Calculated properties

GeSb2Se2Te2 in R3m by rev-vdW-DF2 → cell parameter a 4.151 Å, unit-cell parameter c 40.05 Å
trigonal ordered In0.5Al0.5P0.5As0.5 in P3m1, No. 156, Si atom occupying an Al lattice site (Si_Al) (site 1 of 3), 1 out of 9 by r²SCAN → cell parameter a 4.092 Å, unit-cell parameter c 20.12 Å, mean dopant–neighbour distance over the 4 closest atoms 2.413 Å, ΔV_atom/V_atom 0.217 %
rhombohedral C4Si in R-3m, No. 166 by r²SCAN → cell parameter a 2.770 Å, unit-cell parameter c 34.24 Å
trigonal ordered W0.5Mo0.5S1.5Se0.5 in P3m1, No. 156, Fe atom occupying a Mo lattice site (Fe_Mo), 1 out of 4 by PBE+D3(BJ) → cell parameter a 3.184 Å, unit-cell parameter c 12.19 Å, mean dopant–neighbour distance over the 6 closest atoms 2.334 Å, ΔV_atom/V_atom -0.489 %
monoclinic ordered ZnS0.875Se0.125 in Pm, No. 6, Al atom occupying a Zn lattice site (Al_Zn) (site 2 of 8), 12.5% Al substitution by GGA-PBE → cell parameter a 6.735 Å, b-axis lattice constant 3.948 Å, unit-cell parameter c 12.63 Å, mean dopant–neighbour distance over the 4 closest atoms 2.327 Å, ΔV_atom/V_atom 2.189 %
tetragonal CN2Nb2Ti in I4mm, No. 107 by GGA-PBE → cell parameter a 3.111 Å, unit-cell parameter c 13.16 Å, ρ 7.136 g/cm3, mean nearest-neighbor separation 2.154 Å, minimum distance between any two atoms 2.074 Å
chalcopyrite magnesium silicon nitride in I-42d, No. 122 by GGA-PBEsol → cell parameter a 4.616 Å, unit-cell parameter c 8.012 Å
rock-salt hafnium(III) nitride by GGA-PBE → cell parameter a 4.543 Å, ρ 13.63 g/cm3, mean nearest-neighbor separation 2.272 Å, minimum distance between any two atoms 2.272 Å [experiment: a = 4.525 Å, density = 13.8 g/cm³ (NaCl type, X-ray density)]